DFT results

monoclinic CuSbS2O8 in Pm, -2.4% biaxial strain in the (001) plane, other dimensions held / PBEsol (remark: doubtful: the gap is so narrow that the bands may be crossed or inverted) / calculated direct gap Eg,dir 0.248 eV
tetragonal ZrTiCo2P2 in P-4m2 / GW (G0W0@PBE) / calculated direct gap Eg,dir 2.008 eV
hexagonal BN / GW (G0W0@PBE) / calculated direct gap Eg,dir 5.140 eV; vs experiment: BN (hexagonal (h-BN), P63/mmc): smallest direct gap 6.4 eV (film, 300 K, photocurrent spectroscopy)
tetragonal LiLaV2O7 in I-4m2, +3% uniaxial strain along [110] / GW (G0W0@PBE) / calculated direct gap Eg,dir 1.772 eV